First-principles data

Task: estimate the r2SCAN result for Hg3ZnTe4 (mercury zinc telluride) (space group Amm2, orthorhombic).
Answer: volume 33.6 Å³ per atom

Task: estimate the PBEsol result for ScPt6Ag (space group P4/mmm) (+0.8% biaxial strain in the (001) plane).
Answer: volume 15.5 Å³ per atom

Task: estimate the r2SCAN result for MoRuAl (space group P-6m2).
Answer: volume 14.6 Å³ per atom

Task: estimate the HSE06 result for rock-salt HgTe (space group Fm-3m) (at 2 GPa).
Answer: volume 27.1 Å³ per atom
In the lab, HgTe (F-43m) at ambient pressure shows a volume of 33.50 Å³/atom (diffraction).

Task: estimate the PBEsol result for Mo4TaN4 (space group I4/m).
Answer: volume 10.6 Å³ per atom

Task: estimate the r2SCAN result for Re5Si (rhenium silicide) (space group Cmmm, orthorhombic).
Answer: volume 14.4 Å³ per atom

Task: estimate the PBEsol result for CoAgAl (space group P3m1).
Answer: volume 14.2 Å³ per atom

Task: estimate the MEAM (force field) result for CsCl-type FeAl.
Answer: volume 12.4 Å³ per atom
Measurements on it find a volume of 12.32 Å³/atom (diffraction).

Q: What does r2SCAN give for LiNaTa2S6 (lithium sodium tantalum sulfide) (space group Amm2, orthorhombic)?
A: The volume is 30.2 Å³ per atom.

Q: What does SevenNet-0 (machine-learned potential) give for TaMo15 (space group Pm-3m) (+0.5% biaxial strain in the (001) plane)?
A: The volume is 16.1 Å³ per atom.

Task: estimate the r2SCAN result for Nd2CoO4 (neodymium cobalt oxide) (space group I4/mmm, tetragonal).
Answer: volume 13.3 Å³ per atom

Task: estimate the SG4 result for Y3Au2Pd3 intermetallic (space group P-62m, hexagonal).
Answer: volume 20.4 Å³ per atom

Task: estimate the PBEsol result for Hf2CAs (space group P6_3/mmc, hexagonal) ((0001)-plane biaxial strain: +1%).
Answer: volume 15.7 Å³ per atom

Q: What does r²SCAN+SOC give for Zr3CP (space group Cmcm, orthorhombic)?
A: The volume is 16.7 Å³ per atom.

Task: estimate the PBEsol result for Li2MnSnSe4 (lithium manganese tin selenide) (space group I-4, tetragonal) ((110)-plane biaxial strain: +1.5%).
Answer: volume 25.2 Å³ per atom

Q: What does rVV10 give for V2Se3 (space group C2/m)?
A: The volume is 20.2 Å³ per atom.